Crystal  Symmetry  Case  observed  Functional  Remark  Result
Mg₂Ni₃In₃  P6₃/mcm, #193  Si substituting for In (SiIn), 1-in-12 replacement  -  PET-OMat-S (machine-learned potential)  -  energy of substitution -0.43 eV
TiCrAl₄Ga₂  P4/mmm, #123  -  -  MACE-MPA-0 (machine-learned potential)  -  mixing energy relative to TiCrAl₆ and TiCrGa₆ in the P4/mmm structure -8.448 meV per atom
TiCoNi₄Al₄  Cm, #8  -  -  EAM (force field)  without LO-TO splitting  highest phonon wavenumber at q = 0 (without LO–TO splitting) 308 cm⁻¹
LaRhIn₂(001) surface  Cmcm, #63  thickness t = 4.0 Å  -  optB88-vdW  doubtful: it includes the strain energy of another functional's geometry  E_surf 1.20 J/m^2
hexagonal-diamond germanium  P6₃/mmc, #194  -  Ge (Fd-3m): volume = 22.64 Å³/atom (298 K, diffraction)  Tersoff (force field)  -  volume 22.6 Å^3/atom
Cs₂NbSeCl₅  I4mm, #107  Br substituting for Se (BrSe), 1-in-4 replacement  -  PET-OMat-S (machine-learned potential)  -  energy of substitution -0.92 eV
Sr₄SeSI₄  C2/m, #12  -  -  Hartree-Fock  doubtful: it includes the strain energy of another functional's geometry  mixing energy relative to Sr₂SI₂ and Sr₂SeI₂ in the P-3m1 structure 2.029 meV per atom
SrSi₇P₁₀  P1, #1  Se substituting for P (SeP) (site 3 of 10), 1-in-20 replacement  -  PBEsol  -  computed largest gap near EF 0.414 eV; computed energy of the lowest unoccupied state relative to the highest occupied state 0.000 eV
sodium strontium orthoborate (NaSrBO₃)  C2/m, #12  -  -  SevenNet-l3i5 (machine-learned potential)  -  formation energy from the elements -2.54 eV/atom
AgCu₂SbSe₄  I-42m, #121  Hg substituting for Ag (HgAg), 1-in-4 replacement  -  HSE06  -  DOS within ~0.4 eV of EF 0.179 states/eV per atom
Ba2GaAsP  Pmmn  (100) surface, 8.6 Å film  -  r2SCAN+SOC  -  computed band gap 1.17 eV
IrNi₃  P4/mmm, #123  -  -  PET-OMat-S (machine-learned potential)  -  volume 11.8 Å^3/atom